Crystal  Space group  System  observed  Method  Result
MgSc₂Au₂ intermetallic  P4/mbm  (100) surface, slab thickness = 19.1 Å  -  MS-B86bl  work function 3.4 eV
CaFe₂Ni₃ intermetallic  P6/mmm  Hf-on-Ca substitution, 1 of 6 replaced  -  DFT (PBEsol)  energy of substitution -0.5 eV
La₄RhPd intermetallic  P4/mcc  -  -  DFT (r2SCAN)  N(E) within ~0.4 eV of EF 1.084 states/eV per atom
GaSi₂GeC₃N  Pm  -  -  DFT (r2SCAN)  average volume per atom 11 Å^3/atom
Pb₂TiSnO₆ (lead titanium tin oxide)  P4/mmm  -  -  hybrid DFT (HSE06)  elastic stiffness constant C44 98.31 GPa; νH 0.276; longitudinal sound speed in the polycrystalline material 5.966 km/s; polycrystalline transverse sound velocity 3.321 km/s; Debye temperature from elastic constants 470.9 K
plutonium ditelluride(001)  P4/nmm  slab thickness = 8.7 Å  -  DFT (PBEsol)  N(E) within ~0.2 eV of EF 2.182 states/eV per atom; spin polarization near the Fermi level 93.56 %; maximum local spin moment 5.070 μB
Ca₂Pt₃CuAs₄ (calcium platinum copper arsenide)  P-4m2  neutral As monovacancy (site 1 of 3), 30 atoms/cell  -  OFR2  N(E) within ~0.4 eV of EF 0.409 states/eV per atom
Mg4PtCu  I422  -  -  vdW-DF3-opt2  N(E) within ~0.4 eV of EF 0.398 states/eV per atom
rutile tin dioxide  P4₂/mnm  Rh-on-Sn substitution, 1 of 16 replaced  -  DFT (LDA)  total spin magnetic moment of the cell 1 μB; maximum local spin moment 0.568 μB
Au₄InBiSb₂ (gold indium bismuth antimonide)  I4/mmm  Pb-on-Bi substitution, 1 of 4 replaced  -  r2SCAN+SOC  energy of substitution -0.2 eV
hafnium germanate  P2₁2₁2  -  HfGeO4 (I41/a): volume = 10.34 Å³/atom (diffraction)  DFT (PBEsol)  average volume per atom 11 Å^3/atom
KAg2VO4  I-42m  (100) surface, 8.7 Å film  -  DFT (r2SCAN)  γ_surf 0.4 J m⁻²